Calculated properties

Formula & Symmetry & System & Theory & Remark & Result & measured \\
\hline
NaTbO2 & I41/amd & -1% biaxial strain in the (001) plane & HISS & - & highest spin moment of any atom 5.908 Bohr magnetons; energy difference ΔE with respect to the unstrained lattice 2.205 meV atom⁻¹; mean in-plane normal stress in the tension-positive convention -2.536 GPa & - \\
Ba2MnTeO6 & Fm-3m & +1.5% biaxial strain in the (001) plane, other dimensions held & r2SCAN meta-GGA & not the ground state & highest spin moment of any atom 4.365 Bohr magnetons; mean in-plane normal stress in the tension-positive convention 3.925 GPa & unstrained Ba2MnTeO6 (Fm-3m): ordered moment = 4.34 μB (for Mn, 2.1 K, neutron powder diffraction) \\
MnTe & Cmc2$_{1}$ & - & PBE0-1/3 & - & highest spin moment of any atom 4.673 Bohr magnetons & MnTe (NiAs type, P63/mmc): ordered moment = 5 μB (for Mn) \\
FeO & Cmcm & - & r2SCAN meta-GGA & - & highest spin moment of any atom 3.409 Bohr magnetons & FeO (Fm-3m): ordered moment = 4.03 μB (for Fe, for the composition Fe₀.₉₉O, at 8 K, by neutron diffraction, on a powder) \\